Task: estimate the optPBE-vdW result for HfRh3 in #166.
Answer: mean atomic volume 15.4 Å^3/atom
Experiment gives HfRh3 (Pm-3m) a volume of 14.96 Å³/atom (diffraction).

Q: What does PET-OMAD-S (machine-learned potential) give for GeSiSn2 in #115 (-1% biaxial strain in the (001) plane)?
A: The mean atomic volume is 27.4 Å^3/atom.

Task: estimate the GGA-PBEsol result for BaLi2Sb2Sr in #115.
Answer: mean atomic volume 34.8 Å^3/atom

Task: estimate the optB88-vdW result for Al2As3Ga2N in #25.
Answer: mean atomic volume 20.3 Å^3/atom